## Na2Li2IrO4 (C2/m, no. 12)
DFT-r2SCAN results
volume: 11.1 Å³/atom

## Hf2SnSSe5 (P3m1, no. 156), (0001) plane strained biaxially by +2%, remaining dimensions unchanged
DFT (LDA) results
mean electron mass: 0.44 m_e

## InS (Pnnm, no. 58), +1.5% [100] uniaxial strain
DFT-HSE06 results
calculated smallest direct gap: 2.691 eV
hole mass (harmonic mean over directions): 0.728 m_e
energy relative to the unstrained cell: 0.058 meV/atom
uniaxial stress, positive in tension: 0.164 GPa
expt.: unstrained InS (orthorhombic, Pnnm): smallest direct gap = 2.58 eV (single crystal, 10 K, optical absorption)

## HfRuGe (Pnma), +1% biaxial strain in the (100) plane
DFT-HSE06 results
calculated band gap: 0.00 eV

## C2H8IN (C2/m), at 1.5 GPa
rVV10 results
calculated smallest direct gap: 4.395 eV

## Fe6InSi (R-3m, no. 166), FM
TASK results
net moment: 1.90 μB/atom

## FeB (Cmcm), +1.5% uniaxial strain along [010]
DFT (LDA) results
net moment: 0.55 μB/atom
expt.: FeB (Pnma): net moment = 0.55 μB/atom (from magnetic isotherms, on a polycrystal)

## zinc-blende MgSe (F-43m, no. 216), biaxially strained by +1.5% in the (001) plane
DFT-r2SCAN results
median energy of the optical transitions: 6.814 eV
energy relative to the unstrained cell: 1.654 meV/atom
mean in-plane stress, positive in tension: 0.672 GPa

## ZrCrNb2C4 (C2/m, no. 12)
DFT-PBEsol results
volume: 10.9 Å³/atom

## Si2SO3 (P1, no. 1), P1 atomic arrangement with 42% mixed pairs
DFT-HSE06 results
volume: 16.9 Å³/atom

## Al8P5Bi3 (Amm2)
DFT-HSE06 results
density: 4.277 g/cm³
mean distance to the nearest neighbour: 2.466 Å
lattice constant a: 4.089 Å
lattice constant b: 8.196 Å
lattice constant c: 23.12 Å
mean distance from the Bi site to its 4 nearest neighbours: 2.666 Å

## MgNa2SnS4 (I-4, no. 82), in the MgNa2SnSe4 lattice
DFT-r2SCAN results
bulk modulus: 16 GPa

## TeAsI (P3m1, no. 156)
DFT (LDA) results
remark: doubtful: it includes the strain energy of another functional's geometry
energy of formation: -0.30 eV/atom

## Co3Cu3C2 (R32, no. 155)
DFT-r2SCAN results
net moment: 0.24 μB/atom

## rock-salt KBr (Fm-3m)
DFT-r2SCAN results
volume: 35.7 Å³/atom
expt.: volume = 35.94 Å³/atom (diffraction)

## Sc2GeS4 (Fd-3m)
DFT (LDA) results
remark: doubtful: it includes the strain energy of another functional's geometry
energy of formation: -1.52 eV/atom

## Co2TiSi2 (I4/mmm)
PET-OMat-S (machine-learned potential) results
elastic constant C44: 70.11 GPa
Poisson's ratio (Hill average): 0.312
longitudinal speed of sound in a polycrystal: 6.907 km/s
transverse speed of sound in a polycrystal: 3.607 km/s
elastic Debye temperature: 512.9 K

## InGaO3 II
PET-OMAD-S (machine-learned potential) results
volume: 11.6 Å³/atom
expt.: volume = 11.42 Å³/atom (diffraction)

## TiPtS4 (P-3m1)
r2SCAN+D3(BJ) results
lattice constant a: 3.482 Å
lattice constant c: 21.84 Å
density: 5.376 g/cm³
mean distance to the nearest neighbour: 2.404 Å

## ZnGa3 (P4/mmm, no. 123), uniaxial [110] strain of +1.5%, laterally clamped
DFT-r2SCAN results
mean distance to the nearest neighbour: 2.772 Å
shortest distance from Zn to its first shell of neighbours: 2.772 Å
longest distance from Zn to its first shell of neighbours: 2.867 Å

## C3H5AuClN (P21/m, no. 11)
DSH results
calculated smallest direct gap: 6.859 eV

## Sc6Zn5In (Cmmm, no. 65)
DFT-PBEsol results
density of states within about 0.4 eV of the Fermi level: 0.806 states/eV per atom

## VIr4Co3 (I4/mmm)
BLYP results
density of states within about 0.2 eV of the Fermi level: 1.133 states/eV per atom
spin polarisation near the Fermi level: -4.18 %
largest spin moment on one atom: 1.243 μB

## Cd2Zr3O8 (C2/m, no. 12), (010) plane strained biaxially by +1.5%, remaining dimensions unchanged
DFT-r2SCAN results
remark: doubtful
hole mass (harmonic mean over directions): 1.902 m_e